Simulation summary

Calculations on strontium oxide [P63/mmc] (starting prototype: wurtzite) with GW (G0W0@PBE) yield a calculated smallest valence-to-conduction band gap at the same k-point of 4.017 eV. In the lab, SrO (phase not stated) shows a smallest direct gap of 5.79 eV (2 K, at X).
Calculations on potassium tantalate [Pnma] with HSE06@PBE yield a calculated smallest valence-to-conduction band gap at the same k-point of 3.515 eV. In experiments on KTaO3 (Pm-3m), the smallest direct gap is 4.15 eV (295 K, spectroscopic ellipsometry).
Calculations on In2N4ScY [Pmm2] (uniaxial ε_[100] = +1.6%, ε_⊥ = 0) with PBE yield a calculated smallest valence-to-conduction band gap at the same k-point of 1.280 eV.
With HSE06, we obtain for Ba2O6TiZr [P4/mmm] a calculated smallest valence-to-conduction band gap at the same k-point of 3.447 eV.
Calculations on zinc-blende cadmium sulfide [F-43m] with GW (G0W0@LDA) yield a calculated smallest valence-to-conduction band gap at the same k-point of 1.992 eV. In experiments on it, the band gap is 2.42 eV (sphalerite, 298 K).
Calculations on Au5Cl4H [I4/mmm] (at 3 GPa) with LDA (remark: doubtful: the gap is so narrow that the bands may be crossed or inverted) yield a calculated smallest valence-to-conduction band gap at the same k-point of 0.018 eV.
With HSEsol, we obtain for 4H-silicon carbide (initial symmetry P63mc) a calculated smallest valence-to-conduction band gap at the same k-point of 4.317 eV. In experiments on SiC (3C, F-43m), the smallest direct gap is 5.8 eV (X5v-X1c critical point transition, assigned with band calculation, reflectivity).
With r2SCAN, we obtain for mercurous bromide [I4/mmm] ([100] axis strained uniaxially by -0.8%) a calculated smallest valence-to-conduction band gap at the same k-point of 2.869 eV.
With B3LYP, we obtain for CdPbS2 [P3m1] a calculated smallest valence-to-conduction band gap at the same k-point of 3.047 eV.
Calculations on ordered Rb0.4K0.6Cl [C2/m] ((001) plane strained biaxially by -2%) with PBE0@PBE yield a calculated smallest valence-to-conduction band gap at the same k-point of 7.468 eV.
Calculations on SnGeSSe [Pm] (+3% biaxial strain in the (001) plane, other dimensions held) with LDA yield a calculated smallest valence-to-conduction band gap at the same k-point of 0.967 eV.
With PBEsol, we obtain for Ba4Ti3O10 [Cmce] (-0.75% uniaxial strain along [010]) a calculated smallest valence-to-conduction band gap at the same k-point of 2.034 eV.